Simulation summary

According to MS-PBEl, AuGe₄ (Ccce, orthorhombic) has an average volume per atom of 19 Å³ per atom.

According to MACE-MPA-0 (machine-learned potential), CaSnO3 (R-3) has an average volume per atom of 14 Å³ per atom. In experiments on it, the volume is 13.29 Å³/atom (diffraction).

At the PET-MAD-S 1.6 (machine-learned potential) level, K₂MgBr₂Cl₂ (I4/mmm, tetragonal) shows an average volume per atom of 29 Å³ per atom.

According to r2SCAN, Sc₅PSe₄ (I4/m, tetragonal) (pressurized to 8 GPa) has an average volume per atom of 19 Å³ per atom.

At the r2SCAN+D3(BJ) level, C₂₀H₁₀N₄O₂ (P1̄, triclinic) shows an average volume per atom of 10 Å³ per atom. In experiments on it, the volume is 10.30 Å³/atom (296 K, diffraction).

According to PBEsol, Ni₇Zn₃ (C2/m, monoclinic) has an average volume per atom of 11 Å³ per atom.

According to HSE06, Ba₂Pd₂SeS₃ (Ima2, orthorhombic) has an average volume per atom of 27 Å³ per atom.

At the PBEsol level, Y₄PtGa₃ (Imm2, orthorhombic) (pressurized to 1.5 GPa) shows an average volume per atom of 22 Å³ per atom.

According to PBEsol, IrSn2 (C2/m) has an average volume per atom of 20 Å³ per atom. As measured, IrSn2 (Fm-3m) has a volume of 21.22 Å³/atom (diffraction).

According to PBEsol, CrFe₄Rh (F4̄3m, cubic) (remark: doubtful) has an average volume per atom of 11 Å³ per atom.

At the r2SCAN+D3(BJ) level, SbN₂F₅ (Immm, orthorhombic) (remark: doubtful: two programs disagree under rev-vdW-DF2) shows an average volume per atom of 16 Å³ per atom.

According to MACE-MPA-0 (machine-learned potential), Ta2TiSiC4 (P3m1) (-1% biaxial strain in the (10-10) plane) has an average volume per atom of 13 Å³ per atom.

At the r2SCAN level, Sr₄Hg₃Ga (Pmm2, orthorhombic) shows an average volume per atom of 33 Å³ per atom.

According to PET-OMAD-S+D3(BJ) (machine-learned potential), Bi7SbS12 (Pm) has an average volume per atom of 23 Å³ per atom.

At the r2SCAN level, bismuth trifluoride (BiF₃) (P6₃/mmc, hexagonal) shows an average volume per atom of 13 Å³ per atom. In the lab, BiF3 (Fm-3m) shows a volume of 12.09 Å³/atom (295 K, diffraction).

According to GFN1-xTB (tight binding), Pb₂Se₃ (R3̄c, rhombohedral) has an average volume per atom of 27 Å³ per atom.

At the MACE-MPA-0 (machine-learned potential) level, UGeO₄ (I4₁/amd, tetragonal) shows an average volume per atom of 14 Å³ per atom. Measurements on UGeO4 (I41/a) find a volume of 12.09 Å³/atom (diffraction).

At the PET-OMat-S (machine-learned potential) level, MgCd₃SeTe₃ (P3m1, trigonal) (-2.4% (0001) biaxial strain) shows an average volume per atom of 33 Å³ per atom.

According to r2SCAN, InGaMgO₄ (R3m, rhombohedral) has an average volume per atom of 12 Å³ per atom.

According to SevenNet-0 (machine-learned potential), Ga₃Al₂P₂Sb₃ (I4̄m2, tetragonal) has an average volume per atom of 26 Å³ per atom.

At the r2SCAN level, Cu₄Ni₂SiGeO₁₀ (Cm, monoclinic) shows an average volume per atom of 11 Å³ per atom.

At the PBEsol level, Ti₂Co₂Pd₂GaAl (P4̄m2, tetragonal) shows an average volume per atom of 13 Å³ per atom.

According to r2SCAN+D3(BJ), AsP3 (R3m) (-1.5% biaxial strain in the (0001) plane) has an average volume per atom of 22 Å³ per atom.

At the r2SCAN+D3(BJ) level, InSeBr (P63mc) shows an average volume per atom of 28 Å³ per atom.

According to PBEsol, In₂Ga₄AlAs₇ (R3m, rhombohedral) has an average volume per atom of 24 Å³ per atom.

According to LDA, Pb8S3Se4Te (P4/mmm) has an average volume per atom of 28 Å³ per atom.

At the HSE06 level, Mn₂B₃ (P6₃/mmc, hexagonal) shows an average volume per atom of 8 Å³ per atom.

According to PBEsol, La₃BiSe₂ (P3̄m1, trigonal) (+0.5% (0001) biaxial strain) has an average volume per atom of 30 Å³ per atom.

According to PBEsol, CaZnTeSO₈ (P3m1, trigonal) has an average volume per atom of 14 Å³ per atom.

At the PET-OMAD-S (machine-learned potential) level, Hg₂Be₂SeTe₃ (P3m1, trigonal) (+1.6% (101̄0) biaxial strain) shows an average volume per atom of 27 Å³ per atom.

According to PBEsol, WZ indium phosphide (-2.4% (101̄0) biaxial strain) has an average volume per atom of 25 Å³ per atom. Measurements on unstrained InP (F-43m) find a volume of 25.41 Å³/atom (diffraction).

According to HSE06, Mg₄SSe₂Te (C222, orthorhombic) (P4̄m2-ordered) has an average volume per atom of 27 Å³ per atom.